{"formula": "monoclinic lutetium bismuth oxide LuBiO4", "sg": "P2/c, no. 13", "xc": "PBEsol", "formation energy [eV per atom]": -2.1}
{"formula": "monoclinic HfZrSi4C6", "sg": "Cm, no. 8", "xc": "HSE06", "formation energy [eV per atom]": -0.1}
{"formula": "SrAu2ZnSn", "sg": "I-4m2", "xc": "LDA", "remark": "doubtful: it includes the strain energy of another functional's geometry", "formation energy [eV per atom]": -0.5}
{"formula": "Ga5N3Se3", "sg": "Pmm2", "xc": "MS2", "remark": "doubtful: it includes the strain energy of another functional's geometry", "formation energy [eV per atom]": -0.3}
{"formula": "Mn12Si3Ge", "sg": "Pm-3m", "xc": "PBEsol", "remark": "doubtful", "formation energy [eV per atom]": -0.3}
{"formula": "hexagonal intermetallic PdCd3", "sg": "P6_3/mmc, no. 194", "xc": "AM05", "remark": "doubtful: it includes the strain energy of another functional's geometry", "formation energy [eV per atom]": -0.2}
{"formula": "tetragonal intermetallic HfTaAg", "sg": "P4/nmm, no. 129", "xc": "OFR2", "remark": "doubtful: it includes the strain energy of another functional's geometry", "formation energy [eV per atom]": -0.1}
{"formula": "monoclinic Sr2GeO4", "sg": "P2_1/c, no. 14", "xc": "r2SCAN", "formation energy [eV per atom]": -2.8}
{"formula": "Ti2TaCu6", "sg": "P6/mmm", "xc": "r2SCAN", "formation energy [eV per atom]": -0.1}
{"formula": "cubic Sn6SiO8", "sg": "F-43m, no. 216", "xc": "r2SCAN", "formation energy [eV per atom]": -1.7}
{"formula": "orthorhombic intermetallic Ca3MgIn", "sg": "Cmcm, no. 63", "xc": "PET-OMAD-S (machine-learned potential)", "formation energy [eV per atom]": -0.3}
{"formula": "Ge2BiSb3Te8", "sg": "Pm", "case": "sheet, 1 layer", "xc": "rev-vdW-DF2", "formation energy [eV per atom]": -0.1}
{"formula": "monoclinic AsP5", "sg": "Cm, no. 8", "xc": "r2SCAN-L", "remark": "doubtful: it includes the strain energy of another functional's geometry", "formation energy [eV per atom]": 0.0}
{"formula": "cubic magnesium gallium oxide MgGa5O8", "sg": "F-43m, no. 216", "xc": "r2SCAN+D3(BJ)", "remark": "doubtful: it includes the strain energy of another functional's geometry", "formation energy [eV per atom]": -2.2}
{"formula": "monoclinic ordered HfS1.5Te0.5", "sg": "Pm, no. 6", "xc": "rVV10", "formation energy [eV per atom]": -1.4}
{"formula": "rhombohedral zirconium mercury sulfide ZrHgS2", "sg": "R-3m, no. 166", "xc": "r2SCAN", "formation energy [eV per atom]": -1.3}
{"formula": "monoclinic Cu4Cd2SnSiS2Se6", "sg": "Cm, no. 8", "xc": "PBEsol", "formation energy [eV per atom]": -0.4}
{"formula": "hexagonal barium ruthenium nitride Ba3RuN3", "sg": "P6_3/m, no. 176", "xc": "r2SCAN", "formation energy [eV per atom]": -0.6}
{"formula": "orthorhombic yttrium chromium oxide YCrO3", "sg": "Pnma, no. 62", "xc": "PBEsol", "remark": "not the ground state", "formation energy [eV per atom]": -2.9}
{"formula": "orthorhombic MgSeO3", "sg": "Pnma, no. 62", "xc": "MACE-MPA-0 (machine-learned potential)", "formation energy [eV per atom]": -1.8, "measured": "MgSeO3 (phase not stated): formation enthalpy -900.34 kJ/mol (298.15 K, solution calorimetry)"}
{"formula": "HfTi2Fe3Rh3Ga3", "sg": "Imm2", "xc": "LDA", "remark": "doubtful: it includes the strain energy of another functional's geometry", "formation energy [eV per atom]": -0.7}
{"formula": "monoclinic indium tin selenide In2SnSe3", "sg": "P2_1/m, no. 11", "xc": "optB88-vdW", "formation energy [eV per atom]": -0.4}
{"formula": "NaSe", "sg": "P63/mmc", "xc": "PBEsol", "formation energy [eV per atom]": -0.8, "measured": "formation enthalpy -193.9 kJ/mol (reaction calorimetry in liquid ammonia)"}
{"formula": "tetragonal intermetallic La2Ni2Sn", "sg": "P4/mbm, no. 127", "xc": "MS0", "remark": "doubtful: it includes the strain energy of another functional's geometry", "formation energy [eV per atom]": -0.5}
{"formula": "triclinic ordered V2Al2.5Ga0.5", "sg": "P-1, no. 2", "xc": "r2SCAN", "formation energy [eV per atom]": -0.3}
{"formula": "tetragonal magnesium mercury zinc sulfide Mg2HgZnS4", "sg": "I-42m, no. 121", "xc": "PET-OMat-S+D3(BJ) (machine-learned potential)", "formation energy [eV per atom]": -1.0}
{"formula": "trigonal CrCdO6I", "sg": "P312, no. 149", "xc": "HSE06", "remark": "not the ground state", "formation energy [eV per atom]": -1.1}
{"formula": "rhombohedral intermetallic Ti2CoAl", "sg": "R3m, no. 160", "xc": "HSE06", "remark": "doubtful: it includes the strain energy of another functional's geometry", "formation energy [eV per atom]": -0.1}
{"formula": "rhombohedral intermetallic MgAu4CuAl2", "sg": "R-3m, no. 166", "xc": "r2SCAN+D3(BJ)-ATM", "formation energy [eV per atom]": -0.4}
{"formula": "monoclinic intermetallic Ba2Ir3RhGa10", "sg": "Cm, no. 8", "xc": "r2SCAN+SOC", "remark": "doubtful: it includes the strain energy of another functional's geometry", "formation energy [eV per atom]": -0.6}
{"formula": "hexagonal intermetallic Y6NiPt3Ag6", "sg": "P-6, no. 174", "xc": "SevenNet-0 (machine-learned potential)", "formation energy [eV per atom]": -0.7}
{"formula": "orthorhombic intermetallic Rh3Ni", "sg": "Pmmm, no. 47", "xc": "r2SCAN", "formation energy [eV per atom]": 0.0}